Simulation summary

[revPBE+D3(BJ)] Bi4PO4I (space group C2/m), -0.75% biaxial strain in the (001) plane (remark: doubtful: the gap is so narrow that the bands may be inverted): average electron effective mass = 0.14 m₀
[DFT-PBE] NbTa (space group Cmmm), on the lattice of NbW: density of states at the Fermi energy = 1.287 states/eV per atom, Fermi velocity averaged over the Fermi surface = 5.765 10⁵ m/s, VRH shear modulus G = 62.70 GPa, aggregate Young's modulus Y (VRH) = 172.8 GPa, VRH Poisson's ratio = 0.379, isotropic aggregate V_P = 4.889 km/s
[DFT (LDA)] titania (TiO2) (space group P3121) (remark: without LO-TO splitting): highest optical phonon frequency at Γ = 998 cm⁻¹; vs experiment: TiO2 (rutile, P42/mnm): highest zone-centre phonon = 826 cm⁻¹ (Raman-active B2g mode)
[PBE0@PBE] tin(IV) sulfide (SnS2) (space group Fd-3m), -0.8% uniaxial strain along [111]: calculated lowest direct bandgap = 2.789 eV; vs experiment: unstrained SnS2 (P-3m1): smallest direct gap = 2.88 eV (optical measurement)
[DFT-PBEsol] lead zirconate titanate 50/50 (Pb2ZrTiO6) (space group P4mm), +2.4% biaxial strain in the (001) plane, other dimensions held (remark: doubtful): average electron effective mass = 0.90 m₀
[MACE-MPA-0 (machine-learned potential)] Pt8Ge3Si (space group P-6m2): average volume per atom = 15.9 Å³ per atom
[HSE06@PBE] ZnCdSn2O6 (space group R3): calculated lowest direct bandgap = 2.755 eV
[DFT-PBEsol] ZrSiC2 (space group P-4m2): calculated VBM–CBM gap = 0.00 eV